Calculated properties

Q: What does DFT (PBE) give for TaW2N3 [I4/mmm]?
A: The density of states within about 0.2 eV of the Fermi level is 0.555 states/eV per atom.

Task: estimate the PBE+D3(BJ) result for MoSSe [P-6m2] (+0.5% uniaxial strain along [0001]) (remark: without LO-TO splitting).
Answer: highest zone-center phonon 456 cm⁻¹
When MoSSe (P3m1) is measured, the highest zone-centre phonon is 442 cm⁻¹ (film, 1 layer, 10 K, Raman).

Q: What does PET-MAD-S 1.6 (machine-learned potential) give for CuSbS2 [Pnma] (+3.6% shear strain between [100] and [001])?
A: The energy relative to the unstrained cell is 1.748 meV/atom and the shear stress is 0.763 GPa.

Q: What does GW (G0W0@PBE) give for MgGeO2 [Cmc2_1]?
A: The computed band gap is 2.91 eV.

Task: estimate the PET-MAD-S 1.6 (machine-learned potential) result for Zn3S2Se [P3m1] (-2.4% biaxial strain in the (11-20) plane).
Answer: energy relative to the unstrained cell 9.955 meV/atom and mean in-plane stress, positive in tension -3.331 GPa

Task: estimate the DFT (r2SCAN) result for an isolated sheet of SnZnSe2 (remark: doubtful).
Answer: ionization energy 5.53 eV

Task: estimate the PET-OMAD-S+D3(BJ) (machine-learned potential) result for MgZrTa2O8 [Cm] (+3% biaxial strain in the (001) plane, other dimensions held).
Answer: energy relative to the unstrained cell 20.44 meV/atom and mean in-plane stress, positive in tension 8.793 GPa

Task: estimate the CHGNet 0.3.0 (machine-learned potential) result for V4GaS8 [F-43m] (-1.2% uniaxial strain along [001]).
Answer: volume 17.6 Å³ per atom
Measurements on unstrained V4GaS8 (F-43m) find a volume of 17.34 Å³/atom (diffraction).

Q: What does DFT-LDA give for SnSi4C5 [P3m1]?
A: The electron effective mass is 0.42 electron masses.

Q: What does DFT (PBE) give for Mg2CdZnO4 [Pm]?
A: The shortest distance from Zn to its first shell of neighbours is 1.988 Å and the longest distance from Zn to its first shell of neighbours is 2.047 Å.

Task: estimate the DFT (PBEsol) result for SbBN2 [R3m] (-2.4% biaxial strain in the (0001) plane).
Answer: volume 10.1 Å³ per atom

Q: What does PET-OMAD-S (machine-learned potential) give for cubic perovskite potassium bismuthate (remark: without LO-TO splitting)?
A: The highest zone-center phonon is 542 cm⁻¹.

Task: estimate the DFT (r2SCAN) result for Si4GeSn3 [Cm] (-3% biaxial strain in the (001) plane).
Answer: longest distance from Sn to its first shell of neighbours 2.698 Å and strain normal to the (001) plane 2.356 %

Q: What does DFT-LDA give for violarite (FeNi2S4) [Fd-3m] (+1.5% biaxial strain in the (111) plane)?
A: The density of states within about 0.4 eV of the Fermi level is 0.557 states/eV per atom.

Task: estimate the hybrid DFT (HSE06) result for an isolated sheet of BiSbSTe2 (+1% biaxial strain in its plane).
Answer: electron affinity 4.51 eV

Task: estimate the PW91 result for Mg4As2S [P3m1] (P3m1 order with 50% unlike pairs).
Answer: volume 28.1 Å³ per atom

Task: estimate the AM05 result for BaSrRu2O6 [Imm2] (-1.5% uniaxial strain along [010]).
Answer: density of states within about 0.2 eV of the Fermi level 0.787 states/eV per atom, spin polarisation near the Fermi level 1.74 % and largest spin moment on one atom 0.675 μB

Q: What does DFT (PBE) give for Ga2AlP3 [P3m1] (remark: without LO-TO splitting)?
A: The highest zone-center phonon is 430 cm⁻¹.

Q: What does rVV10 give for Sc2Ge2Te5 [P-3m1] (-3% biaxial strain in the (0001) plane, other dimensions held)?
A: The energy relative to the unstrained cell is 17.10 meV/atom and the mean in-plane stress, positive in tension is -3.279 GPa.

Task: estimate the DFT (PBEsol) result for an isolated sheet of gallium monoselenide (+2% biaxial strain in its plane).
Answer: mean distance to the nearest neighbour 2.467 Å, height between the outermost atoms 4.740 Å, shortest distance from Ga to its first shell of neighbours 2.444 Å and longest distance from Ga to its first shell of neighbours 2.490 Å

Q: What does SCAN give for Ti3Sn [Pm-3m]?
A: The density of states within about 0.2 eV of the Fermi level is 1.202 states/eV per atom and the mean Fermi velocity is 1.939 10⁵ m/s.

Task: estimate the PBE+D4 result for an isolated sheet of dibismuth tritelluride.
Answer: computed smallest direct gap 1.343 eV

Q: What does DFT-LDA give for tungsten(VI) sulfide [Pm-3m] (+4.5% biaxial strain in the (001) plane) (remark: doubtful)?
A: The lowest optical phonon at the zone centre (negative if imaginary) is -122.5 cm⁻¹.

Q: What does SevenNet-0 (machine-learned potential) give for Hf2VCN2 [P-3m1]?
A: The formation energy is -1.24 eV per atom.

Task: estimate the DFT (PBE) result for Sn2SeTe [R-3m].
Answer: density 6.132 g/cm³, mean distance to the nearest neighbour 3.077 Å, lattice constant a 4.401 Å, lattice constant c 21.50 Å and mean distance from the Sn site to its 6 nearest neighbours 3.111 Å

Q: What does DFT (r2SCAN) give for Cs2InScH6 [Fm-3m] (on the lattice of Cs2InAlH6)?
A: The electron effective mass is 0.72 electron masses.

Q: What does r2SCAN+rVV10 give for W6Ag [Fmmm] (-0.8% biaxial strain in the (100) plane)?
A: The computed band gap is 0.00 eV.

Q: What does DFT (PBE) give for scandium orthoaluminate [C2/c] (remark: without LO-TO splitting)?
A: The highest zone-center phonon is 727 cm⁻¹.

Q: What does DFT-LDA give for Si7C6Ge [Imm2] (-0.8% uniaxial strain along [001])?
A: The density of states within about 0.4 eV of the Fermi level is 0.069 states/eV per atom.

Q: What does HSE03 give for Y3TiO6 [P-62m]?
A: The magnetic moment is 0.09 μB per atom.

Q: What does vdW-DF-cx give for Au2Ag3In3 [Pmm2] (remark: doubtful: it includes the strain energy of another functional's geometry)?
A: The formation energy is -0.05 eV per atom.

Task: estimate the DFT (PBEsol) result for KYPdO3 [Imm2].
Answer: volume 13.7 Å³ per atom